First-principles data

alpha-Ti was studied in r²SCAN0, where its bulk modulus K equals 133 GPa. In the lab, Ti (P63/mmc) shows a bulk modulus of 110 GPa (commercial purity).

Within vdW-DF3-opt2, chalcopyrite CuGaSe2 is found to have a bulk modulus K of 65 GPa. In experiments on it, the bulk modulus is 71 GPa (chalcopyrite).

Within r²SCAN, Reuss's bound at 300 K, CaF2 (Fm-3m) is found to have a bulk modulus K of 83 GPa. Measurements on it find a bulk modulus of 84.1 GPa (fluorite, 298 K, adiabatic, from single-crystal elastic constants, pulse ultrasonic).

LiF (lithium fluoride) (Fm-3m) was studied in r²SCAN+D4, where its bulk modulus K equals 79 GPa. Experiment gives it a bulk modulus of 70 GPa (isothermal, extrapolated to 0 K).

Within r2SCAN, cubic SrGeO3 is found to have a bulk modulus K of 193 GPa. As measured, it has a bulk modulus of 203 GPa (powder, synchrotron X-ray diffraction at 22-55 GPa).

Within PBEsol, cubic BaF2 (Fm-3m) is found to have a bulk modulus K of 62 GPa. Experiment gives it a bulk modulus of 57.8 GPa (frankdicksonite, single crystal, 298 K, adiabatic).

Tl (P6_3/mmc) was studied in BEEF-vdW, where its bulk modulus K equals 23 GPa. Measurements on Tl (P63/mmc) find a bulk modulus of 35.9 GPa (hcp).

Within PBE+D3, Ta4AlC3 MAX phase is found to have a bulk modulus K of 250 GPa. When Ta4AlC3 (P63/mmc) is measured, the bulk modulus is 260 GPa.

Ag (Fm-3m) was studied in OFR2, where its bulk modulus K equals 118 GPa. As measured, it has a bulk modulus of 101 GPa.

Within r2SCAN, HfB2O5 (P2_1/c) is found to have a bulk modulus K of 242 GPa. Experimentally, it has a bulk modulus of 223 GPa (single crystal, synchrotron single-crystal X-ray diffraction in a diamond anvil cell).

Within PBE+D3, Ca2MgSi2O7 (P-421m) is found to have a bulk modulus K of 92 GPa. As measured, it has a bulk modulus of 93.5 GPa (powder, synchrotron X-ray diffraction).

alpha-BeO was studied in revTPSS, where its bulk modulus K equals 213 GPa. Experimentally, BeO (P63mc) has a bulk modulus of 224.4 GPa (hexagonal, from single-crystal elastic constants).

Within PBEsol, rock-salt AgCl (Fm-3m) is found to have a bulk modulus K of 57 GPa. In the lab, it shows a bulk modulus of 44 GPa (adiabatic).

Al2SiO4(OH)2 (Pnma) (on the r2SCAN structure) was studied in RPA, where its bulk modulus K equals 165 GPa.

Within RPBE, Cr3Si (Pm-3n) is found to have a bulk modulus K of 234 GPa.

Within BLYP, bixbyite Sc2O3 is found to have a bulk modulus K of 160 GPa. Measurements on Sc2O3 (Ia-3) find a bulk modulus of 189 GPa (powder, equation of state).